DFT results

Calculations on the (0001) LiYCu$_{2}$P$_{2}$ surface (P$\bar{3}$m1, trigonal) with DFT-r2SCAN yield a work function φ of 2.83 eV.

With DFT-r2SCAN, we obtain for the (100) Ho$_{3}$Ir surface (Pnma, orthorhombic) an E$_{surf}$ of 1.17 J/m².

Calculations on hydrogen on the Si(111) surface strained by +2% with DFT-PBEsol yield a grafting energy of 0.000 eV per site.

With DFT-HSE06, we obtain for AuGaO$_{2}$ (P6$_{3}$/mmc, hexagonal) a calculated VBM–CBM gap of 1.07 eV.

With DFT-r2SCAN, we obtain for KNaHgO$_{2}$ (P4/nmm, tetragonal) a V/N of 21.1 A^3/atom.

With PBEsol interface line-up with HSE06 oxide band edges, we obtain for TiN on a 2.61 nm/0.4 nm HfO$_{2}$/SiO$_{2}$ gate dielectric (2 O-plane N, 4 contact-plane Ir) a metal gate EWF of 4.71 eV.

Calculations on the (105) LaNi$_{2}$B$_{2}$ surface (I4/mmm, tetragonal) (spin polarization neglected) with DFT-r2SCAN yield an E$_{surf}$ of 1.65 J/m².

With DFT-PBEsol, we obtain for Rh$_{6}$SiAsP (I4mm, tetragonal) a calculated density of 9.65 g/cm³ and a total DOS at the Fermi energy of 0.42 per eV per atom.

With LDA, we obtain for OH on Ge(111) at +1% strain a grafting energy of -0.0279 eV per site, an ionization potential of 5.82 eV and an electron affinity (EA) of 5.82 eV.

With r²SCAN+rVV10, we obtain for Li13Ta4O16F (I4/m) a calculated density of 6.07 g/cm³, an energy relative to competing phases of 19 meV atom⁻¹ and an atomization energy per atom of 5.72 eV/atom.

With DFT-r2SCAN, we obtain for Y$_{10}$Mg$_{11}$In$_{12}$O$_{44}$ (P$\bar{1}$, triclinic) a calculated density of 5.19 g/cm³, an energy relative to competing phases of 51 meV atom⁻¹ and an atomization energy per atom of 5.55 eV/atom.

Calculations on TlTaS$_{3}$ (Pnma, orthorhombic) with DFT-HSE06 yield a calculated min. direct gap of 1.12 eV. In the lab, it shows an optical gap of 0.78 eV (at an unstated temperature).